First-principles data

MACE-MPA-0 (machine-learned potential) gives Y2MoWAs6 (Pm) a volume of 30.3 Å³/atom.

In experiments on TiRhAs (Pnma), the volume is 14.88 Å³/atom (diffraction). SevenNet-0 (machine-learned potential) predicts that TiRhAs (F-43m) has a volume of 17.3 Å³/atom.